Computed values

Within DFT-LDA, SnCO₄ (C2, #5) is found to have a calculated bandgap energy of 2.05 eV.
cubic SrF2 (Fm-3m) (+1.6% biaxial strain in the (110) plane, other dimensions held) was studied in GW (G0W0@PBE), where its calculated bandgap energy equals 10.01 eV.
Within GGA-PBEsol, MoZr5N6 (P-6m2) (on the lattice of HfZr5N6) is found to have a calculated bandgap energy of 0.00 eV.
Within GGA-PBE, CuAlTi2O6 (R3) (-3% uniaxial strain along [1-100], other dimensions held) is found to have a calculated bandgap energy of 0.98 eV.
Within AM05, VTiSi₄ (F222, #22) (-1% biaxial strain in the (100) plane) is found to have a calculated bandgap energy of 0.00 eV.
Experiment gives SiO2 (P42/mnm) at ambient pressure an optical gap of 8.75 eV (single crystal, 290 K, optical absorption threshold). stishovite (SiO₂) (at 9 GPa) was studied in GW (G0W0@PBE), where its calculated bandgap energy equals 8.33 eV.
Experiment gives AlV2C (P63/mmc) a band gap of 0 eV (MAX phase, a metal, no gap). 211 MAX phase AlV₂C was studied in rVV10, where its calculated bandgap energy equals 0.00 eV.
Within HSE06 hybrid DFT, CaCdZnS3 (P3m1) (-2% biaxial strain in the (0001) plane) is found to have a calculated bandgap energy of 2.41 eV.
When GaAs (F-43m) is measured, the band gap is 1.43 eV (zincblende). GaAs was studied in HSE06 hybrid DFT, where its calculated bandgap energy equals 1.42 eV.
Experimentally, Bi0.5Na0.5TiO3 (rhombohedral perovskite, R3c) has a band gap of 3.3 eV. Within HSE06 hybrid DFT, Ti₂BiNaO₆ (P4mm, #99) is found to have a calculated bandgap energy of 3.79 eV.
TaNbAs2 (Imm2) (+2.4% biaxial strain in the (100) plane, other dimensions held) was studied in GGA-PBEsol, where its calculated bandgap energy equals 0.00 eV.
AlBP₂ (P3̄m1, #164) (at 6 GPa) was studied in GGA-PBE, where its calculated bandgap energy equals 0.00 eV.